compound & symmetry & system & method & remark & result & expt. \\
\hline
Mg6S2Te3Se & Cm & - & hybrid DFT (HSE06) & - & theoretical VBM–CBM gap 2.46 eV & - \\
tetragonal IrV & - & under +1.8% shear between [110] and [001] & hybrid DFT (HSE06) & without LO-TO splitting & highest Γ-point phonon frequency 260 1/cm & - \\
Ti4RuCu3 & P4mm & - & MACE-MPA-0 (machine-learned potential) & - & cell volume per atom 14.6 Å3/atom & - \\
wurtzite beryllium oxide & P6$_{3}$mc & +2% axial strain in the [1$\bar{1}$00] direction & DFT (r2SCAN) & - & lowest q = 0 optical phonon frequency ν$_{opt}$ (minus sign if imaginary) 338.8 1/cm; mean electronic dielectric constant ε$_{∞}$ 2.950; static refractive index n(0) averaged over directions 1.718 & unstrained BeO (bromellite (wurtzite type), P63mc): refractive index 1.719 (at 589 nm); unstrained BeO (wurtzite, P63mc): electronic permittivity 2.95 \\
GeHf$_{2}$ & I4/mcm & -1% axial strain in the [110] direction & DFT (r2SCAN) & - & cell volume per atom 19.1 Å3/atom & - \\
AgGaSc$_{2}$ & P4/mmm & - & DFT-PBEsol & - & cell volume per atom 18.9 Å3/atom & - \\
ordered Sn$_{0.5}$Ge$_{0.25}$Si$_{0.25}$ & P$\bar{6}$m2 & - & SevenNet-l3i5 (machine-learned potential) & - & elastic stiffness constant C$_{44}$ 16.03 GPa; Poisson's ratio (Voigt–Reuss–Hill average) 0.338; empirically predicted hardness H$_{V}$ 2.891 GPa; longitudinal sound velocity v$_{l}$ (polycrystalline) 3.987 km/s; polycrystalline transverse sound velocity 1.972 km/s; Debye temperature derived from elastic moduli 215.8 K & - \\
TaNi6Sn & P4/mmm & - & hybrid DFT (HSE06) & - & enthalpy of formation -0.23 eV/atom & - \\
PbFCl-type LaSeF & P4/nmm & - & DFT-PBEsol & - & electron effective mass m* 0.43 m₀ & - \\
cubic magnesium silicide & - & biaxial ε$_{∥}$ = -1.5%, (110) plane & hybrid DFT (HSE06) & - & ρ 2.050 g/cc; mean nearest-neighbor separation 2.706 Å; distance from silicon to the closest atom in its first coordination shell 2.706 Å; longest Si bond length in the first coordination shell 2.739 Å; strain along the (110) plane normal 0.618 % & unstrained Mg2Si (Fm-3m): density 1.99 g/cm³ (300 K) \\
AsBrCdS$_{2}$ & C2/m & - & DFT (r2SCAN) & without LO-TO splitting & highest Γ-point phonon frequency 369 1/cm & - \\
PdSiTi & P6$_{3}$mc & - & hybrid DFT (HSE06) & - & enthalpy of formation -0.84 eV/atom & - \\
CsNdO$_{2}$ & R$\bar{3}$m & P = 8 GPa & DFT-PBEsol & - & cell volume per atom 17.6 Å3/atom & CsNdO2 (P63/mmc) at ambient pressure: volume 20.03 Å³/atom (diffraction) \\
AgCu$_{2}$Pd$_{3}$ & P$\bar{3}$m1 & - & MACE-MPA-0 (machine-learned potential) & - & cell volume per atom 14.8 Å3/atom & - \\
Ga$_{2}$SeSi & I$\bar{4}$2d & biaxial ε$_{∥}$ = -1%, (100) plane & DFT (r2SCAN) & - & cell length c 11.37 Å; ρ 4.468 g/cc; mean nearest-neighbor separation 2.419 Å; distance from silicon to the closest atom in its first coordination shell 2.376 Å; longest Si bond length in the first coordination shell 2.378 Å; strain along the (100) plane normal 0.946 % & - \\
MgHgS2 & P-4m2 & at 1 GPa & DFT (LDA) & - & theoretical VBM–CBM gap 1.14 eV & - \\